First-principles data

YAgIn (I4mm), (110)-oriented surface, 12.4 Å thick by DFT (PBE) => work function φ 3.51 eV
BaFeNiAl₉ (P-6m2), Niᵢ⁰, 24-atom host supercell, chemical potentials taken from the elemental phases by DFT (PBEsol) => energy of formation 0.35 eV
BaSn₃ (P6₃/mmc) by r2SCAN meta-GGA => density of states within about 0.2 eV of the Fermi energy 0.378 states/eV per atom
monoclinic Ga₂O₃, (100)-oriented surface, 11.9 Å thick by PW91 (remark: doubtful: it includes the strain energy of another functional's geometry) => surface energy per unit area 0.45 J/m2
TiHfCN (R-3m) by optB88-vdW => density of states within about 0.4 eV of the Fermi energy 0.309 states/eV per atom
MgZn₂O₃ (Cmc2₁), v(O)⁰ (site 3 of 3), 24-atom host supercell, chemical potentials taken from the elemental phases by r2SCAN meta-GGA (remark: doubtful: it includes the strain energy of another functional's geometry) => energy of formation 4.87 eV
Sc₂GaAlO₆ (R3), v(Al)⁰, 40-atom host supercell by DFT (PBEsol) => average outward relaxation of the first-neighbor shell around the defect 0.206 angstrom, maximum atomic displacement in the host lattice 0.283 angstrom
Ni₃In₂Bi₂ (C2/m), (001)-oriented surface, 5.1 Å thick by DFT (PBEsol) => density of states within about 0.2 eV of the Fermi energy 0.568 states/eV per atom
TaRu₃ (Pm-3m), v(Ru)⁰, 32-atom host supercell by DFT (PBEsol) => density of states within about 0.4 eV of the Fermi energy 1.078 states/eV per atom
InGaAl2P4 (P-4m2), Bi substituting for P (next to 2 Al and 2 Ga), 25% Bi by DFT (PBE) => unit cell dimension a 4.123 angstrom, c lattice constant 11.71 angstrom, average nearest-neighbor distance at the 4-coordinate dopant site 2.692 angstrom, per-atom volume change ΔV/V_0 12.34 %
TaWTe₄ (P-6m2), Sb(Te) (next to 3 Ta), 6.25% Sb substitution by rev-vdW-DF2 => unit cell dimension a 3.591 angstrom, per-atom volume change ΔV/V_0 -0.781 %
Nb2WCrN2 (P4mm), (110) surface, 4.3 Å film by PET-OMat-S (machine-learned potential) => surface energy per unit area 1.84 J/m2
FeCoNi (P3m1) by DFT-LDA => magnetization M 1.48 μB/atom; vs expt.: Fe0.3333Co0.3333Ni0.3333 (alloy, Fm-3m): saturation moment per atom = 1.7 μB (5 K, SQUID magnetometry)
MnFePd₃Ni₃ (Pmmm), Li(Pd) (next to 4 Mn, 4 Ni and 4 Pd), 16.7% Li substitution by DFT (PBEsol) => density of states within about 0.4 eV of the Fermi energy 0.702 states/eV per atom, spin polarization near the Fermi level -26.94 %, total spin moment per cell 18.4 Bohr magnetons, largest local magnetic moment (spin contribution) 3.609 Bohr magnetons
cristobalite-like GeSe₂ (I-42d), (110)-oriented surface, 10.2 Å thick by DFT (PBE) => VBM depth below vacuum 5.86 eV
InGaSb₂ (P1), Se(Sb) (next to 2 Ga and 2 In), 1/18 substitution by DFT (PBEsol) (remark: doubtful) => ΔE_sub -0.45 eV
theta-Al₂Cu (I4/mcm), (100)-oriented surface, 6.1 Å thick by DFT (PBE) => density of states within about 0.2 eV of the Fermi energy 0.412 states/eV per atom
Sn3TeSSe4, sheet by DFT (PBE) (remark: doubtful) => EA 5.15 eV
diamond cubic Si (Fd-3m), Liᵢ⁰, 54-atom host supercell, chemical potentials taken from the elemental phases by MACE-MPA-0 (machine-learned potential) => energy of formation 0.30 eV
zinc-blende CdS, (110)-oriented surface, 10.3 Å thick by PET-OMat-S (machine-learned potential) => surface energy per unit area 0.36 J/m2
β-PbO (Pbcm), 2D slab, 2-layer-thick film by revPBE+D3(BJ) => hole conductivity effective mass (directional harmonic mean) 1.385 m_e
NaYAgIn (P4mm), (110)-oriented surface, 5.1 Å thick by DFT (PBE) (remark: doubtful) => density of states within about 0.2 eV of the Fermi energy 0.425 states/eV per atom
AuCoAs2 (P-3m1), neutral As vacancy, 36-atom cell, from the pure elements by DFT (PBE) => energy of formation 1.05 eV
cubic Mg₂Si by PET-MAD-S 1.6 (machine-learned potential) => G_Hill 49.34 GPa, E_VRH 116.7 GPa, elastic stiffness c11 129.2 GPa, elastic stiffness c12 27.15 GPa, elastic stiffness c44 48.23 GPa, Poisson's ratio (Hill) 0.182; vs expt.: shear modulus = 47.6 GPa (Voigt average from measured stiffnesses), Young's modulus = 117 GPa, C11 = 121 GPa, C12 = 22 GPa, C44 = 46.4 GPa (300 K), Poisson's ratio = 0.18
CuAl2-type Ta2Ni (I4/mcm), (101) surface, 7.5 Å film by DFT-LDA => average nearest-neighbor distance ⟨d_NN⟩ 2.486 angstrom, separation of the film's two opposite outermost atomic planes 5.938 angstrom, separation of the closest pair of atoms 2.359 angstrom
ZrTiO₄ (I-4m2), (100)-oriented surface, 5.8 Å thick by MACE-MPA-0 (machine-learned potential) => surface energy per unit area 0.62 J/m2
CoP3 (Im-3), Cu substituting for Co, 1 in 8 by MACE-MPA-0 (machine-learned potential) => ΔE_sub 2.33 eV
Zr₃TiSe₈ (Pmm2) by r2SCAN meta-GGA (remark: doubtful: it includes the strain energy of another functional's geometry) => enthalpy of formation -1.37 eV atom⁻¹
TiTaNbMo₃ (Cmm2), (010)-oriented surface, 6.8 Å thick by DFT (PBE) => calculated electronic band gap 0.00 eV
zinc-blende InP (F-43m), (110)-oriented surface, 16.6 Å thick by MACE-MPA-0 (machine-learned potential) => surface energy per unit area 0.56 J/m2; vs expt.: surface energy = 0.86 J/m² ((110) face, fracture surface energy)
In₂BSb₃ (Imm2), (100)-oriented surface, 4.2 Å thick by r2SCAN meta-GGA => calculated minimum direct energy gap 1.350 eV
Ir₃Co₇ (P3m1), Ni(Co) (site 6 of 7), 14.3% Ni substitution by optB88-vdW => density of states within about 0.4 eV of the Fermi energy 1.170 states/eV per atom, spin polarization near the Fermi level -21.83 %, total spin moment per cell 10.34 Bohr magnetons, largest local magnetic moment (spin contribution) 1.630 Bohr magnetons